Calculated properties

formula, space group, case, experiment, functional, result
hexagonal Ga2S3, P61, -, Ga2S3 (Cc): band gap = 3.2 eV, evGW@r2SCAN, theoretical lowest direct bandgap 3.772 eV
rhombohedral ScHI2, R3m, -, -, HSE06+D3(BJ), theoretical lowest direct bandgap 3.078 eV; hole eff. mass (directional harmonic avg.) 1.292 m₀
tetragonal Mg2Ge5ZnO8, P4mm, at 2 GPa, -, HSE06, theoretical lowest direct bandgap 1.933 eV; median energy of optical transitions 6.808 eV
hexagonal ScN (scandium nitride), P-6m2, -, "ScN (rock-salt, Fm-3m): smallest direct gap = 2.1 eV", HSE06, theoretical lowest direct bandgap 0.962 eV
monoclinic Hf2S3Te, C2/m, -1% uniaxial strain along [010], -, HSE06+D3(BJ), theoretical lowest direct bandgap 0.447 eV
orthorhombic Ba-Cd-Bi compound Ba2CdBi2, Cmc21, on the lattice of Ba2MgBi2, -, HSE06, theoretical lowest direct bandgap 0.449 eV
Ag2MoTe4, I-42m, -, -, evGW0@r2SCAN, theoretical lowest direct bandgap 1.098 eV
tetragonal Ba2YAgO4 (barium yttrium silver oxide), P4/mmm, at 5 GPa, -, rSCAN, theoretical lowest direct bandgap 2.255 eV
orthorhombic Mo2VReTe8 (molybdenum vanadium rhenium telluride), Imm2, "+2% biaxial strain in the (010) plane, other dimensions held", -, GW (G₀W₀@r2SCAN), theoretical lowest direct bandgap 0.977 eV
monoclinic InGa5Te3Se3, Cm, "+1% biaxial strain in the (001) plane, other dimensions held", -, M06-SX, theoretical lowest direct bandgap 1.754 eV
PbFBr, -, 2D sheet, -, evGW0@r2SCAN, theoretical lowest direct bandgap 5.855 eV
monoclinic BaCaSr2Zn2Bi4, Cm, -, -, HSE06, theoretical lowest direct bandgap 0.276 eV
monoclinic RuO4 (ruthenium oxide), C2/c, at 1 GPa, -, DSH, theoretical lowest direct bandgap 5.415 eV
Zn3InAlSe6, R3, -1.5% biaxial strain in the (0001) plane, -, HSE06, theoretical lowest direct bandgap 2.429 eV; median energy of optical transitions 6.527 eV; strain-induced change in total energy 3.432 meV atom⁻¹; average in-plane stress (tensile positive) -1.319 GPa
rhombohedral Cs4CdBi2Cl12 (cesium cadmium bismuth chloride), R-3m, -, "optical gap = 3.2 eV (powder, diffuse reflectance)", B3LYP, theoretical lowest direct bandgap 4.275 eV
C3H3BrO2, Cmc21, at 2 GPa, -, HSE06+D3, theoretical lowest direct bandgap 4.080 eV; median energy of optical transitions 10.45 eV